{"formula": "orthorhombic Ag2CsCl3", "sg": "Cmcm, orthorhombic", "xc": "PET-MAD-S 1.6 (machine-learned potential)", "average volume per atom [A^3/atom]": 31.0}
{"formula": "monoclinic InScO2Se", "sg": "P2/m, monoclinic", "case": "under 20 GPa pressure", "xc": "AM05", "average volume per atom [A^3/atom]": 14.2}
{"formula": "TiSiC2", "sg": "R3m", "case": "-0.8% uniaxial strain along [0001]", "xc": "PET-OMAD-S (machine-learned potential)", "average volume per atom [A^3/atom]": 11.6}
{"formula": "Eu2SnTiO6", "sg": "P4/mmm", "xc": "PBEsol", "average volume per atom [A^3/atom]": 12.5}
{"formula": "orthorhombic SnSi2Ge3", "sg": "Imm2, orthorhombic", "case": "uniaxial [010] strain of -2%", "xc": "LDA", "average volume per atom [A^3/atom]": 22.6}
{"formula": "ZrMoN2", "sg": "P-6m2", "xc": "r2SCAN", "average volume per atom [A^3/atom]": 11.0}
{"formula": "phenacite-type germanium nitride", "case": "P63 starting geometry", "xc": "PBE", "average volume per atom [A^3/atom]": 12.7}
{"formula": "LiGe2N3", "sg": "Cmc21", "xc": "PBEsol", "average volume per atom [A^3/atom]": 11.1}
{"formula": "orthorhombic NbScSr2O6", "sg": "Amm2, orthorhombic", "xc": "WC", "average volume per atom [A^3/atom]": 13.3}
{"formula": "Sr2MgB2O6", "sg": "C2/m", "case": "-0.75% biaxial strain in the (010) plane", "xc": "PBE", "average volume per atom [A^3/atom]": 11.6, "expt.": "unstrained Sr2MgB2O6 (C2/m): volume 11.35 Å³/atom (113 K, diffraction)"}
{"formula": "orthorhombic ReTi3S8", "sg": "Pmm2, orthorhombic", "xc": "PBE+D3(BJ)", "average volume per atom [A^3/atom]": 17.9}
{"formula": "Cu2CoAl", "sg": "P-3m1", "case": "+1.5% uniaxial strain along [0001]", "xc": "r2SCAN", "average volume per atom [A^3/atom]": 12.3}